- AlBP2 in P-4m2, No. 115: PET-OMAD-S (machine-learned potential) E_f -0.3 eV/atom
- Ge2BiInTe5 in R3m, No. 160: PET-OMat-S (machine-learned potential) (remark: doubtful: it includes the strain energy of another functional's geometry) E_f -0.2 eV/atom
- 3C-silicon carbide in F-43m, No. 216: r²SCAN E_f -0.4 eV/atom; vs observed: formation enthalpy -73.1 kJ/mol (give or take 0.033, at 298 K)
- Ni5CuSn6 in P-3m1, No. 164: PET-OMat-S (machine-learned potential) E_f -0.2 eV/atom
- YTiO3 in Pm-3m, No. 221: GGA-PBE E_f -3.0 eV/atom
- Ru3NiSi8 in Pmmm, No. 47: GGA-PBEsol E_f -0.4 eV/atom
- BaPtBi in P213, No. 198: GGA-PBE (remark: doubtful: it includes the strain energy of another functional's geometry) E_f -0.7 eV/atom
- TiZr2NbSi4 in Pmmm: GGA-PBE E_f -0.5 eV/atom
- ZrGeSi2O8 in Imm2, No. 44: SevenNet-l3i5+D3(BJ) (machine-learned potential) E_f -2.5 eV/atom
- ScSe in P-3m1: LDA (remark: doubtful: it includes the strain energy of another functional's geometry) E_f -1.6 eV/atom
- Al5Co3 in Im-3m, No. 229: WC (remark: doubtful: it includes the strain energy of another functional's geometry) E_f -0.4 eV/atom
- cubic SZO in Pm-3m, No. 221: LDA (remark: doubtful: it includes the strain energy of another functional's geometry) E_f -3.6 eV/atom; vs observed: SrZrO3 (Pnma): formation enthalpy -1767.3 kJ/mol (298 K)
- WMo3Te8 in Imm2: rVV10 E_f -0.1 eV/atom
- LiLa2ZnGa2 in P-6m2, No. 187: MACE-MPA-0 (machine-learned potential) (remark: doubtful: it relaxed to a cell whose proportions differ from the given one's by over 8%) E_f -0.5 eV/atom
- Ga3PAs2 in P3m1, No. 156: MACE-MPA-0 (machine-learned potential) E_f -0.4 eV/atom
- PbSnCSe in R3m, No. 160: LDA E_f 0.6 eV/atom
- CrFeB2 in Pmc21: RPBE (remark: doubtful) E_f -0.4 eV/atom
- ZnB4Ge in Pmmm, No. 47: GGA-PBEsol E_f 0.4 eV/atom
- RbNaBeF4 in P63, No. 173: MS2 (remark: doubtful: it includes the strain energy of another functional's geometry) E_f -3.0 eV/atom
- WSTe in R3m, No. 160: r2SCAN+rVV10 (remark: doubtful: it includes the strain energy of another functional's geometry) E_f -0.5 eV/atom
- TiSn3S7Se in P3m1, No. 156: PET-OMat-S+D3(BJ) (machine-learned potential) E_f -0.7 eV/atom
- Si3GeSn2 in Cm, No. 8: GGA-PBEsol E_f 0.1 eV/atom
- TiPtS2Se2 in P2/m, No. 10: PET-OMat-S (machine-learned potential) (remark: doubtful: it includes the strain energy of another functional's geometry) E_f -0.7 eV/atom
- Cs2NaI3 in P-3m1, No. 164: LAK E_f -1.8 eV/atom
- CoAg in P3m1, No. 156, ferromagnetic order: GGA-PBEsol E_f 0.3 eV/atom
- InAlTe2 in R-3m, No. 166: PET-OMAD-S (machine-learned potential) E_f -0.3 eV/atom
- Tl4TiSnF12 in P-3m1: LDA E_f -2.6 eV/atom
- B2 CuZr: PET-MAD-S 1.6 (machine-learned potential) E_f -0.1 eV/atom
- Rb3ScV2O8 in P-3m1: PBE+U E_f -2.7 eV/atom
- MnVOF5 in P31, No. 144: PBE+U E_f -2.9 eV/atom
- BiTaSe4 in P-6m2, No. 187: PET-OMAD-S (machine-learned potential) (remark: doubtful: it includes the strain energy of another functional's geometry) E_f -0.3 eV/atom
- Ga2InB3Sb6 in P3m1: PET-OMAD-S (machine-learned potential) (remark: doubtful: it includes the strain energy of another functional's geometry) E_f 0.3 eV/atom